First-principles data

[DFT-PBEsol] Heusler NbRu2Al, (110) surface plane, film thickness 8.7 Å: surface energy = 2.81 J/m²
[vdW-DF-cx] Ba2ZrSnO6 (P4/mmm), In substituting for Sn, 1 in 4: theoretical widest gap near the Fermi level = 2.533 eV, theoretical gap between filled and empty levels = 0.000 eV [experiment: undoped BaZr0.5Sn0.5O3 (alloy, Pm-3m): band gap 4.2 eV (UV-vis diffuse reflectance at room temperature)]
[DFT-PBEsol] Fe2Ni3Zn (Pmmm), neutral iron-on-nickel antisite (next to 4 Fe, 4 Ni and 4 Zn), 36-site supercell: mean outward shift of the defect site's first shell of neighbours = 0.007 Å, largest shift of a host atom = 0.026 Å
[HSE06@PBE] SnSi2Ge3 (I-4m2), (100) surface, 6.1 Å film, hydrogen-capped: theoretical smallest direct gap = 1.699 eV
[DFT-r2SCAN] Si2Ge3C7 (Cm): density = 4.280 g/cm³, mean distance to the nearest neighbour = 1.732 Å, lattice constant a = 13.15 Å, lattice constant b = 2.833 Å, lattice constant c = 7.599 Å, β of the conventional cell = 101.1 °
[r2SCAN+D4] LaGa2 (P6/mmm), neutral N interstitial, 24-atom cell: density of states within about 0.4 eV of the Fermi level = 0.406 states/eV per atom
[r2SCAN+rVV10] Lu2IrAgBi2 (R3m), neutral iridium vacancy, 24-site supercell: density of states within about 0.4 eV of the Fermi level = 0.198 states/eV per atom
[DFT-HSE06] PbSn3O4 (Pmm2), two-dimensional crystal, 2-layer slab (remark: doubtful): electron affinity = 3.67 eV
[DFT-PBEsol] WTiN2 (P-3m1), (10-10) surface plane, film thickness 7.3 Å: surface energy = 2.42 J/m²
[PBE+D3(BJ)] ordered Sn0.25Ge0.75 (C2/m), (001) surface plane, slab thickness 7.2 Å, H-passivated (remark: doubtful: it includes the strain energy of another functional's geometry): surface energy relative to the bulk and H2 molecules = 0.786 J/m²
[DFT-PBE] bcc In, (001) surface plane, film thickness 7.6 Å: work function = 3.87 eV [experiment: In (tetragonal, In type, I4/mmm): work function 4.08 eV]
[DFT-PBE] PtCoO2 delafossite, substitutional bismuth impurity at the cobalt site, sublattice concentration 1/7: density of states within about 0.4 eV of the Fermi level = 0.417 states/eV per atom
[DFT-PBEsol] ZrOs2 (P63/mmc), (10-10) surface plane, film thickness 9.0 Å: surface energy = 3.03 J/m²
[DFT-PBE] Na2CuTiS4 (P-6m2): formation energy = -0.77 eV per atom
[DFT (LDA)] Tl2WCl6 (Fm-3m), neutral interstitial hydrogen, 36-atom supercell, elemental reference states: formation energy = 2.45 eV
[DFT-r2SCAN] Hf3TiC2N2 (P4mm), (110) surface, 6.8 Å film: surface energy = 1.64 J/m²